DFT results

NbLi₂H₆ [P6̄2m] / DFT-r2SCAN / ΔEf -0.29 eV per atom
Ti₂MgO₄ [R3m] / DFT-r2SCAN / ΔEf -3.10 eV per atom
Cu₃BiSe₄ [I4̄2m] / DFT-r2SCAN / ΔEf -0.23 eV per atom
FeGaAl [Pmmm] / DFT-r2SCAN / ΔEf -0.17 eV per atom
NaTe [Pbcn] / DFT-HSE06 / ΔEf -0.81 eV per atom; vs expt.: NaTe (phase not stated): formation enthalpy -41.4 kcal/mol, or -0.898 eV/atom (298 K)
AlNi₂Th [Pmma] / DFT-r2SCAN / ΔEf -0.52 eV per atom
TlAlC₂O₆ [R3̄] / DFT-r2SCAN / ΔEf -1.85 eV per atom
kappa-Re₄Zr₉O₃ / DFT-r2SCAN / ΔEf -1.30 eV per atom
LiScSiO4 [Pnma] / DFT-r2SCAN / ΔEf -3.23 eV per atom
SrPd2Ge2 [I4/mmm] / r2SCAN+rVV10 / ΔEf -0.74 eV per atom
CoNi4 [I4/mmm] / DFT-r2SCAN / ΔEf 0.00 eV per atom
ordered K₀.₅Li₀.₅FeSi₂O₆ [C2] / r2SCAN+U / ΔEf -2.63 eV per atom
VCrLaCaO₆ [Pc] / r2SCAN+rVV10 / ΔEf -3.16 eV per atom
Sc3Ag4Al4 [Immm] / DFT-r2SCAN / ΔEf -0.35 eV per atom
GdCoC [P42/mmc] / DFT-r2SCAN / ΔEf -0.29 eV per atom
Ruddlesden-Popper Sr2TiO4 [I4/mmm] / DFT-HSE06 / ΔEf -3.16 eV per atom; vs expt.: formation enthalpy -2288 kJ/mol (298 K, Kubaschewski's thermochemical tables)
Mg₂BN₂Cl [C2/c] / DFT-r2SCAN / ΔEf -1.38 eV per atom
PaTlO₃ [Pm3̄m] / DFT-r2SCAN / ΔEf -2.95 eV per atom
HgMg₂Te₂Se [Cmc2₁] / r2SCAN+rVV10 / ΔEf -0.81 eV per atom
La₄CS₃ [P2/c] / r2SCAN+rVV10 / ΔEf -1.94 eV per atom
RhBa₂Ge [P2₁/m] / DFT-r2SCAN / ΔEf -0.54 eV per atom
beta-NaFeO2-type lithium selenogallate / DFT-r2SCAN / ΔEf -1.06 eV per atom
calcium monophosphide (CaP) [P6̄2m] / r2SCAN+rVV10 / ΔEf -1.29 eV per atom
Zn₃Cs₂SiP₄ [C222] / LAK / ΔEf -0.52 eV per atom
Pd₄Fe₃ [C2/m] / DFT-r2SCAN / ΔEf -0.11 eV per atom
BiTlNa₂ [Fm3̄m] / r2SCAN+rVV10 / ΔEf -0.37 eV per atom
Sn₂K₂S₅ [C2/c] / r2SCAN+rVV10 / ΔEf -0.94 eV per atom
LiC3O3N3H3Cl [R3m] / DFT-r2SCAN / ΔEf -0.89 eV per atom
BiRaO₂Cl [Cmcm] / r2SCAN+rVV10 / ΔEf -2.24 eV per atom
Li2AgSb [F-43m] / r2SCAN+rVV10 / ΔEf -0.49 eV per atom
Ti3Zn2Al2 [Cmmm] / DFT-PBEsol / ΔEf -0.33 eV per atom
FeBa₂O₃Br [P4/nmm] / r2SCAN+U+rVV10 / ΔEf -2.52 eV per atom